DFT results

crystal, space group, measured, functional, volume per atom [Å³ per atom]
RbFeCrSe₂, I4̄m2, -, DFT (r2SCAN), 24.0
NiMn₂Cl₆, Pnnm, -, r²SCAN+U+rVV10, 21.0
Na₃AuPb₄, P4̄2m, -, r²SCAN+rVV10, 34.4
NbZn, Pm-3m, -, DFT (r2SCAN), 15.9
GdOs4B4, P42/n, -, DFT (r2SCAN), 12.6
CeNi₂Al₅, Immm, volume = 16.70 Å³/atom (diffraction), DFT-PBE, 16.8
InZrTe₂, R3̄m, -, r²SCAN+rVV10, 29.0
perovskite RbMnF3, Pm-3m, -, DFT (r2SCAN), 15.1
Na4Sr2O(PO4)2, I4/m, -, DFT (r2SCAN), 13.1
Co₂Si₅O₁₂, I4̄, -, r²SCAN+U, 13.7
AlBO3, C2/c, AlBO3 (R-3c): volume = 7.91 Å³/atom (diffraction), r²SCAN0, 7.3
Pa₃Os₂RhP₃, I4₁md, -, DFT (r2SCAN), 18.6